Crystal & Space group & System & Theory & Remark & Result & experiment \\
\hline
Ge7C & P-43m & - & SevenNet-l3i5 (machine-learned potential) & - & min. optical phonon freq. at Γ (imag. as negative) 68.51 cm⁻¹ & - \\
tetragonal AlScLa$_2$O$_6$ & I4/m & +1% biaxial strain in the (001) plane & GGA-PBE & - & strain energy per atom 2.181 meV/atom; average in-plane normal stress (+ tensile, − compressive) 2.788 GPa & - \\
orthorhombic CuPH$_4$ & Cmmm & at 4 GPa & LDA & - & DOS at E$_F$ 0.151 states/eV per atom & - \\
monoclinic Ir$_2$CoHfSi$_4$ & Pm & -3% biaxial strain in the (001) plane & GGA-PBE & - & calculated band-gap energy 0.00 eV & - \\
orthorhombic AlY$_2$Si$_2$ & Immm & - & LDA & - & average DOS within approximately ±0.2 eV of the Fermi level 0.484 states/eV per atom & - \\
orthorhombic Ta$_2$AsP & Imm2 & - & MACE-MPA-0 (machine-learned potential) & - & min. optical phonon freq. at Γ (imag. as negative) 103.2 cm⁻¹ & - \\
orthorhombic CsO$_3$Cl & Pmn2$_1$ & +4.5% biaxial strain in the (100) plane & HSE06@PBE & - & calculated band-gap energy 7.11 eV & - \\
rhombohedral In$_2$Pd & R3m & - & GGA-PBE & - & cell volume per atom 21.4 Å3/atom & - \\
orthorhombic GaAlCu$_2$O$_4$ & Imm2 & +1% biaxial strain in the (001) plane & GGA-PBEsol & - & calculated minimum direct band gap 1.386 eV & - \\
cubic Si$_3$C$_5$ & P$\bar{4}$3m & - & rSCAN & - & calculated minimum direct band gap 1.763 eV & - \\
Hf3S4Se2 & P-3m1 & P-3m1 order with 33% unlike pairs & PBE+D3(BJ) & - & ΔE$_f$ -1.58 eV atom⁻¹ & - \\
SnO & - & sheet & GGA-PBEsol & - & VBM depth below vacuum 5.45 eV & - \\
VWTe$_4$ & - & ultrathin sheet & BLYP & - & average DOS within approximately ±0.2 eV of the Fermi level 0.543 states/eV per atom; degree of spin polarisation around E$_F$ -21.65 %; highest spin moment of any atom 0.474 μB & - \\
orthorhombic Zn$_3$MgO$_4$ & Pmm2 & +1.5% biaxial strain in the (001) plane, other dimensions held & SCAN & - & calculated band-gap energy 1.60 eV & Mg0.25Zn0.75O (alloy, wurtzite, P63mc): band gap = 3.8 eV (film, 300 K, optical absorption) \\
cubic AlNi$_2$O$_4$ & Fd$\bar{3}$m & - & GGA-PBEsol & - & cell volume per atom 9.4 Å3/atom & - \\
tetragonal ScLaP & I4/mmm & - & GGA-PBEsol & - & ΔE$_f$ -1.09 eV atom⁻¹ & - \\
orthorhombic Mn$_2$V$_5$B$_7$ & Cmmm & - & GGA-PBE & - & ΔE$_f$ -0.20 eV atom⁻¹ & - \\
monoclinic AgSb$_2$ & P2$_1$/c & - & GGA-PBEsol & - & cell volume per atom 28.7 Å3/atom & - \\
hexagonal WO3 & P6/mmm & - & revPBE & - & ΔE$_f$ -2.02 eV atom⁻¹ & WO3 (P21/c): formation enthalpy = -200.84 kcal/mol, or -2.1773 eV/atom (298 K) \\
rhombohedral Cd$_2$SeTe & R$\bar{3}$m & - & GGA-PBE & - & ΔE$_f$ -0.38 eV atom⁻¹ & - \\
orthorhombic Ni$_2$CoFe & Cmmm & - & rSCAN & - & average DOS within approximately ±0.2 eV of the Fermi level 0.627 states/eV per atom; avg. Fermi velocity v$_F$ 4.091 10⁵ m/s; degree of spin polarisation around E$_F$ -59.54 %; highest spin moment of any atom 3.000 μB & - \\
rhombohedral CdZnTe$_2$ & R3m & - & GGA-PBEsol & - & cell volume per atom 31.8 Å3/atom & - \\
orthorhombic HfMnO$_2$Br$_2$ & Cmm2 & - & vdW-DF-cx & - & highest spin moment of any atom 4.392 μB & - \\
tetragonal Sr$_2$SbVO$_6$ & P4/mmm & - & r2SCAN+rVV10 & doubtful: it includes the strain energy of another functional's geometry & ΔE$_f$ -2.70 eV atom⁻¹ & - \\
wurtzite aluminum antimonide & - & -1% biaxial strain in the (10-10) plane & GGA-PBE & without LO-TO splitting & highest phonon wavenumber at q = 0 (without LO–TO splitting) 317 cm⁻¹ & unstrained AlSb (F-43m): highest zone-centre phonon = 319 cm⁻¹ (infrared reststrahlen reflectivity) \\
rhombohedral Fe$_3$RuSi$_4$ & R3 & - & PET-OMat-S (machine-learned potential) & - & bulk modulus K 209 GPa & - \\
trigonal Mo$_2$SeTe$_3$ & P3m1 & -0.75% biaxial strain in the (0001) plane & rev-vdW-DF2 & - & cell parameter a 3.449 Å; c lattice constant 13.84 Å; D$_{calc}$ 7.609 g/cm3; average nearest-neighbor distance 2.667 Å; min. Mo–1NN distance 2.562 Å; maximum first-shell bond length around molybdenum 2.727 Å & - \\
triclinic Sn$_2$SiGeO$_8$ & P1 & +1.6% biaxial strain in the (010) plane, other dimensions held & PBE0 & - & calculated band-gap energy 5.00 eV & - \\
BiFeO3 & Pm-3m & - & GGA-PBE & doubtful: it includes the strain energy of another functional's geometry & energy relative to the R3c phase 102.8 meV/atom & - \\
orthorhombic AlGa$_3$N$_4$ & Pmc2$_1$ & -3% uniaxial strain along [100] & GGA-PBE & - & calculated band-gap energy 2.13 eV & Al0.25Ga0.75N (alloy): optical gap = 4.2 eV (film, nanostructure, 10 K, approximate absorption edge, waveguide layer in GaN quantum dot heterostructure, photoluminescence excitation) \\
trigonal HgCuO$_2$ & P3m1 & - & GGA-PBEsol & - & min. optical phonon freq. at Γ (imag. as negative) 30.27 cm⁻¹ & - \\
NaAlS2 & I41/amd & - & LDA & - & ΔE$_f$ -1.20 eV atom⁻¹ & - \\